First-principles data

According to HSE06 hybrid DFT, BaMg2Cu2 in I4/mmm (-1.5% uniaxial strain along [001]) (remark: without LO-TO splitting) has a highest Γ-point phonon frequency of 218 1/cm.
At the GGA-PBEsol level, Sr2Nb2O7 in C2/m (remark: without LO-TO splitting) shows a highest Γ-point phonon frequency of 855 1/cm. In experiments on Sr2Nb2O7 (Cmc21), the highest zone-centre phonon is 864.9 cm⁻¹ (300 K, Raman scattering).
At the GGA-PBEsol level, GaB4P5 in R3m (remark: without LO-TO splitting) shows a highest Γ-point phonon frequency of 778 1/cm.
According to PET-OMat-S (machine-learned potential), TiNbMoSi5 in P4/mmm (remark: doubtful: it relaxed to a cell whose proportions differ from the given one's by over 8%; without LO-TO splitting) has a highest Γ-point phonon frequency of 316 1/cm.
According to r2SCAN meta-GGA, TiCoAg in I4mm (remark: doubtful: differences from other cells or methods may come from unequal k-meshes, smearings or other settings; without LO-TO splitting) has a highest Γ-point phonon frequency of 269 1/cm.
According to r2SCAN meta-GGA, ordered Sn0.5Si1.5GeC in Pmm2 (remark: without LO-TO splitting) has a highest Γ-point phonon frequency of 789 1/cm.
At the GGA-PBEsol level, Sc2HfSe4 in Cmmm (on the lattice of Sc2HfS4) (remark: without LO-TO splitting) shows a highest Γ-point phonon frequency of 348 1/cm.
At the HSE06 hybrid DFT level, ordered Cd0.75Zn0.25O in P-43m (+1% (110) biaxial strain) (remark: without LO-TO splitting) shows a highest Γ-point phonon frequency of 504 1/cm.